DFT results

crystal; space group; case; measured; theory; remark; result
Fe5Ir; Amm2; +0.75% shear strain between [100] and [001]; -; r²SCAN; doubtful; magnetization M 2.23 μB/atom
Au4MnNiGe2S8; Amm2; -; -; PET-OMat-S (machine-learned potential); -; formation energy per atom -0.15 eV atom⁻¹
tetragonal Mo₄Pt₅Pd; P4/mmm, #123; -; -; PET-MAD-S 1.6 (machine-learned potential); -; V/N 15.1 Å3/atom
trigonal Ga₄NP₃; P3m1, #156; uniaxially strained by +2% along [1-100]; -; GGA-PBEsol; -; V/N 18.0 Å3/atom
monoclinic Cu₂HgAl₂S₅; Cc, #9; -; -; HSE; doubtful: it includes the strain energy of another functional's geometry; energy relative to the Cm ordering with 68% unlike pairs 33.98 meV per atom
trigonal Al₆Se₅S; P3m1, #156; -; -; rev-vdW-DF2; -; frequency of the lowest Γ-point optical mode (negative values denote imaginary frequencies) 18.13 1/cm
rutile SnO2; P42/mnm; -1.5% biaxial strain in the (100) plane; unstrained SnO2 (P42/mnm): volume 11.92 Å³/atom (diffraction); r²SCAN; -; V/N 12.0 Å3/atom
Pd9Ni2Au; P4/mmm; at 3 GPa; -; DFT-LDA; -; "near-Fermi-level density of states (DOS, window half-width ≈ 0.4 eV) 1.522 states/eV per atom; spin polarisation near the Fermi level -28.14 %; maximum spin magnetic moment on a single atom 0.788 μ_B"
orthorhombic Ag₁₀Au₂In₃Sn; Pmmm, #47; -; -; r²SCAN; -; V/N 18.5 Å3/atom
MgTiCdGa; Pmmm; -1.5% biaxial strain in the (010) plane, other dimensions held; -; vdW-DF2; -; calculated energy band gap 0.00 eV
SbAlPAs; Cm; -; -; SCAN+rVV10; -; V/N 23.8 Å3/atom
tetragonal Fe₃AlSiGe; P4mm, #99; -; -; r²SCAN; -; "near-Fermi-level density of states (DOS, window half-width ≈ 0.4 eV) 0.602 states/eV per atom; ΔE vs. P4/mmm order -6.614 meV per atom"